Formula & Space group & System & observed & Method & Result \\
\hline
CuZn2AlPo4 & I-42m & - & - & r2SCAN+rVV10 & volume 30.6 Å³ per atom \\
Ti3SnH & Pm-3m & element: H & - & r2SCAN meta-GGA & energy above rivals once emptied of H 41 meV per atom \\
CrB4 & Pnnm & - & CrB4 (Immm): volume 7.48 Å³/atom (293 K, diffraction) & r2SCAN meta-GGA & volume 7.3 Å³ per atom \\
GePS & P2221 & - & - & r2SCAN+D4 & net magnetic moment 0.00 μB per atom \\
LiCuZr2S4 & P2/m & - & - & r2SCAN meta-GGA & volume 17.1 Å³ per atom \\
Zn2AlSi2N5 & C2221 & - & - & DFT (PBE) & formation energy -0.86 eV per atom \\
CuC4N3 & R-3c & - & - & r2SCAN meta-GGA & density 2.82 g/cm³; energy above competing phases 576 meV/atom; cohesive energy 5.52 eV/atom \\
Cs2CrO4 & Cmc21 & - & - & r2SCAN meta-GGA & mass that the first step gives off as O2 3.5 % \\
MgCdPN3 & Cc & - & - & HSEsol & net magnetic moment 0.00 μB per atom \\
CoMn3O4 & Pm & transition: Curie & - & r2SCAN+U fit to orders & Curie-Weiss temperature by the fit to orders -831 K \\
HgXe & Pm-3m & - & - & DD-RSH-CAM with spin-orbit coupling & calculated band gap 4.71 eV \\
GdSc2B6 & P6/mmm & - & - & r2SCAN meta-GGA & shear modulus 170 GPa; Young's modulus 388 GPa \\